{"compound": "Sr5As2OS", "space_group": "P4/mmm", "system": "(001) surface, ending in SrS over Sr, from the bulk band edges", "method": "HSE06", "ionization potential (IP) [eV]": 3.96}
{"compound": "strontium nickel niobate", "space_group": "P3̄m1", "system": "(0001) slab, terminated by a half layer of Ni over SrO₃, from the bulk band edges", "method": "r2SCAN+U", "ionization potential (IP) [eV]": 4.63}
{"compound": "6H-zinc monoselenide", "system": "(112̄0) slab, terminated by ZnSe over ZnSe, from the bulk band edges", "observed": "ZnSe (F-43m): ionisation energy 6.82 eV (vacuum-cleaved surface)", "method": "HSE06", "ionization potential (IP) [eV]": 6.29}
{"compound": "C6H8MnO4", "space_group": "C2/c", "system": "(010) surface, ending in MnH2O2 over 2 H, from the bulk band edges", "method": "r2SCAN+rVV10", "ionization potential (IP) [eV]": 5.09}
{"compound": "Cr₄AlNiS₈", "space_group": "F4̄3m", "system": "(110) slab, terminated by S (out of CrS₂) over CrS (out of CrS₂), NiAlCr₂S₄ and CrS₂, from the bulk band edges", "method": "r²SCAN", "ionization potential (IP) [eV]": 5.72}
{"compound": "Ba2Ge", "space_group": "Pnma", "system": "(100) surface, ending in Ba over Ba, from the bulk band edges", "method": "r²SCAN", "ionization potential (IP) [eV]": 1.89}
{"compound": "copper(II) monofluorophosphate", "space_group": "P1̄", "system": "(111) slab, terminated by OF over Cu, from the bulk band edges", "method": "HSE06", "ionization potential (IP) [eV]": 8.38}
{"compound": "ordered Hf₀.₅Zr₀.₅O₂", "space_group": "Cmmm", "system": "(110) slab, terminated by O over Hf, from the bulk band edges", "method": "HSE06", "ionization potential (IP) [eV]": 8.70}
{"compound": "ThPtSn", "space_group": "F-43m", "system": "(111) surface, ending in Sn over Pt, from the bulk band edges", "method": "r²SCAN", "ionization potential (IP) [eV]": 4.75}
{"compound": "LuAlO3", "space_group": "Imma", "system": "(130) surface, ending in half a plane of LuO over O, from the bulk band edges", "method": "HSE06", "ionization potential (IP) [eV]": 7.07}
{"compound": "K2TiF6", "space_group": "P-3m1", "system": "(01-11) surface, ending in 2 F over F, from the bulk band edges", "method": "HSE06", "ionization potential (IP) [eV]": 10.56}
{"compound": "tellurium-I", "system": "(112̄0) slab, terminated by 2 Te over Te, from the bulk band edges", "observed": "Te (P3121): ionisation energy 4.9 eV (photoemission threshold)", "method": "r2SCAN+rVV10", "ionization potential (IP) [eV]": 4.66}
{"compound": "Li₂BH₆N", "space_group": "R3̄", "system": "(011̄2) slab, terminated by H (out of HN) over a half layer of H, H, N (out of HN) and LiH₄, from the bulk band edges", "method": "HSE06", "ionization potential (IP) [eV]": 6.88}
{"compound": "CdCu₂SiSe₃S", "space_group": "Cm", "system": "(010) slab, terminated by Cu over Se, from the bulk band edges", "method": "HSE06", "ionization potential (IP) [eV]": 6.02}
{"compound": "ordered SrSe₀.₅S₀.₅", "space_group": "P4/mmm", "system": "(001) slab, terminated by SrS over SrSe, from the bulk band edges", "method": "r2SCAN+rVV10", "ionization potential (IP) [eV]": 4.56}
{"compound": "CdI2-type TiCl2", "space_group": "P-3m1", "system": "(11-21) surface, ending in half a plane of Cl over half a plane of Ti, half a plane of Cl and Cl, from the bulk band edges", "method": "r2SCAN+U+rVV10", "ionization potential (IP) [eV]": 4.95}
{"compound": "strontium pyrotantalate", "space_group": "Cmc2₁", "system": "(010) slab, terminated by Sr over O, from the bulk band edges", "method": "r²SCAN", "ionization potential (IP) [eV]": 6.71}
{"compound": "HgCuAgSiS₄", "space_group": "I4̄", "system": "(112) slab, terminated by a half layer of S over 2 S, from the bulk band edges", "method": "r²SCAN", "ionization potential (IP) [eV]": 5.58}
{"compound": "CrAlY₂O₆", "space_group": "P2₁/c", "system": "(113̄) slab, terminated by O over 3 O, from the bulk band edges", "method": "r2SCAN+U", "ionization potential (IP) [eV]": 5.97}
{"compound": "BaMnSbF", "space_group": "P4/nmm", "system": "(100) surface, ending in BaMnSbF over BaMnSbF, from the bulk band edges", "method": "HSE06", "ionization potential (IP) [eV]": 3.83}
{"compound": "MnV4Se8", "space_group": "F-43m", "system": "(110) surface, ending in Se (out of VSe) over half a plane of Se, V (out of VSe) and MnV2Se4, from the bulk band edges", "method": "r²SCAN", "ionization potential (IP) [eV]": 5.38}
{"compound": "ethylenediammonium tetrachlorocadmate", "space_group": "P2₁/c", "system": "(100) slab, terminated by H over 2 H, from the bulk band edges", "method": "r2SCAN+rVV10", "ionization potential (IP) [eV]": 6.37}
{"compound": "KSm(SO4)2·H2O", "space_group": "P21/c", "system": "(100) surface, ending in O (out of OH) over O (out of SO), S (out of SO), O, H (out of OH) and O, from the bulk band edges", "method": "r²SCAN", "remark": "4f levels left out", "ionization potential (IP) [eV]": 8.92}
{"compound": "Ca2NiN2", "space_group": "I4/mmm", "system": "(001) surface, ending in Ca over N, from the bulk band edges", "method": "r²SCAN", "ionization potential (IP) [eV]": 2.75}
{"compound": "B2S3", "space_group": "P21/c", "system": "(100) surface, ending in B over 2 S and B, from the bulk band edges", "method": "HSE06", "ionization potential (IP) [eV]": 6.95}
{"compound": "ordered Sn₀.₂₅Ge₀.₇₅Te", "space_group": "Pmn2₁", "system": "(010) slab, terminated by 2 Ge over SnTe₄, from the bulk band edges", "method": "r2SCAN+rVV10", "ionization potential (IP) [eV]": 4.30}
{"compound": "SnBeAg₂S₄", "space_group": "I4̄2m", "system": "(103) slab, terminated by S over Sn, from the bulk band edges", "method": "HSE06", "ionization potential (IP) [eV]": 6.15}
{"compound": "rutile titanium(IV) oxide", "system": "(110) slab, terminated by O over Ti₂O₂, from the bulk band edges", "observed": "ionisation energy 8.2 eV ((110) face)", "method": "r²SCAN", "ionization potential (IP) [eV]": 7.54}
{"compound": "AlAuS₂", "space_group": "P6₃/mmc", "system": "(112̄0) slab, terminated by AlAuS2 over AlAuS2, from the bulk band edges", "method": "r²SCAN", "ionization potential (IP) [eV]": 6.27}
{"compound": "ordered Mg₀.₆Hg₀.₄Se", "space_group": "I4̄m2", "system": "(100) slab, terminated by Mg₃Hg₂Se₅ over Mg₃Hg₂Se₅, from the bulk band edges", "method": "r2SCAN+rVV10", "ionization potential (IP) [eV]": 5.83}
{"compound": "In₂CdSiAs₄", "space_group": "I4̄2m", "system": "(102) slab, terminated by As over CdIn₂SiAs₂, from the bulk band edges", "method": "r2SCAN+rVV10", "ionization potential (IP) [eV]": 5.25}
{"compound": "ZnCoPdO4", "space_group": "Imma", "system": "(110) surface, ending in Zn over CoPdO4, from the bulk band edges", "method": "r²SCAN", "ionization potential (IP) [eV]": 4.92}